Calculated properties

* Au2BiInO4 (P-3m1): mBJ (remark: doubtful) directional harmonic mean hole mass ⟨1/mh*⟩⁻¹ 0.812 m₀
* Sb3GaAs4 (R3m): GGA-PBE cell volume per atom 35.0 Å3/atom
* AuSbBiBr (P3m1), at 2 gigapascals: GGA-PBE cell volume per atom 27.5 Å3/atom
* ScLaAl2O6 (P-3m1): r2SCAN meta-GGA directional harmonic mean hole mass ⟨1/mh*⟩⁻¹ 1.740 m₀
* ordered CsAg2Cl2I0.5Br0.5 (Pm), -2.4% [001] uniaxial strain, lateral dimensions fixed: r2SCAN meta-GGA computed band gap Eg 2.60 eV
* RbCa4AsO3 (P-6m2): MACE-MPA-0 (machine-learned potential) cell volume per atom 25.0 Å3/atom
* Ni3GeO4 (Cm), -2% uniaxial strain along [001]: rev-vdW-DF2 net magnetic moment μ 0.47 μB/atom
* Ca5TiMn4O15 (Pmm2): PBE+U formation enthalpy -2.65 eV/atom
* VNbO4 (I-4m2), AFM, alternating (101) planes: GGA-PBE net magnetic moment μ 0.00 μB/atom
* γ-Si3N4 (Fd-3m), at 20 GPa: r2SCAN meta-GGA computed direct band gap 4.207 eV [lab value: Si3N4 (cubic spinel, Fd-3m) at ambient pressure: band gap = 4.8 eV (powder, soft X-ray absorption and emission spectroscopy)]
* ordered Hf0.25Ti0.75O2 (Pmmm): GGA-PBEsol density 6.547 g/cm3, mean nearest-neighbour distance 2.069 Å, lattice parameter along the a axis 3.459 Å, lattice constant b 4.851 Å, c lattice constant 6.803 Å, mean distance between the titanium site and the 8 closest atoms 2.086 Å
* ordered In0.5Ga0.5As0.5Sb0.5 (Pmm2), biaxially strained by +1.5% in the (010) plane: PBEsol+D3(BJ) energy relative to the unstrained structure 3.935 meV/atom, mean biaxial stress (tension positive) 1.639 GPa
* NbOTe, sheet: GGA-PBEsol mean nearest-neighbour distance 2.328 Å, separation of the outermost nuclei along the surface normal 2.942 Å, lattice parameter along the a axis 3.284 Å, mean distance between the tellurium site and the 4 closest atoms 2.827 Å
* BN (F-43m): r2SCAN meta-GGA (remark: without LO-TO splitting) highest-frequency Γ mode without LO–TO splitting 1043 cm-1 [lab value: highest zone-centre phonon = 1056 cm⁻¹ (zinc blende (cubic), Raman scattering)]
* Ru3RhN (Pm-3m): r2SCAN meta-GGA DOS within ~0.2 eV of EF 0.995 states/eV per atom
* ScTe (Fm-3m): GGA-PBE DOS within ~0.2 eV of EF 0.794 states/eV per atom, average band velocity magnitude at EF 5.359 10⁵ m/s, modulus of rigidity (Hill average) 27.95 GPa, VRH Young's modulus 73.12 GPa, elastic stiffness constant C11 155.0 GPa, elastic stiffness constant C12 17.77 GPa
* GaAl2F9 (P-3m1): PET-MAD-S 1.6 (machine-learned potential) elastic stiffness constant C44 106.0 GPa
* Ca2CuNiO6 (P4/mmm): GGA-PBEsol net magnetic moment μ 0.14 μB/atom
* matlockite (PbFCl), at 4 gigapascals: r2SCAN meta-GGA average electron effective mass 0.41 m₀
* Pb2Sn2S3Se (R3m): r2SCAN meta-GGA (remark: doubtful: the gap is so narrow that the bands may be inverted) average electron effective mass 0.13 m₀
* SnPb2S3 (Immm): LAK computed direct band gap 0.749 eV
* BaNi2P2O8 (R-3), +1.5% biaxial strain in the (10-10) plane, other dimensions held: r2SCAN meta-GGA largest single-site spin moment (m_max) 1.692 μB [lab value: unstrained BaNi2P2O8 (R-3): ordered moment = 2 μB (for Ni, 4.2 K, neutron diffraction)]
* B6N5P (Cm): rev-vdW-DF2 formation enthalpy -0.90 eV/atom
* NbWTa2Ge8 (Pmmm): PET-OMAD-S (machine-learned potential) (remark: without LO-TO splitting) highest-frequency Γ mode without LO–TO splitting 242 cm-1
* Fe2Co3Pt3 (P-4m2), +1.6% biaxial strain in (001), no Poisson relaxation: CHGNet 0.3.0 (machine-learned potential) energy relative to the unstrained structure 5.235 meV/atom, mean biaxial stress (tension positive) 3.954 GPa
* Hf3SnO8 (C222): GGA-PBEsol computed direct band gap 4.122 eV
* TaNb2P3 (P-3m1): GGA-PBE formation enthalpy -0.57 eV/atom
* CsKSnF6 (P3m1): SevenNet-l3i5 (machine-learned potential) bulk modulus B0 10 GPa
* Ag6InBi (Pmm2): GGA-PBEsol DOS within ~0.2 eV of EF 0.311 states/eV per atom
* beta-GaAlO3 (C2/m), +2.4% biaxial strain in the (010) plane: GLLB-SC average electron effective mass 0.36 m₀
* LuYO3 (P3m1): PW91 formation enthalpy -3.54 eV/atom
* ScAlSi2O7 (C2): GGA-PBE (remark: doubtful) directional harmonic mean hole mass ⟨1/mh*⟩⁻¹ 2.696 m₀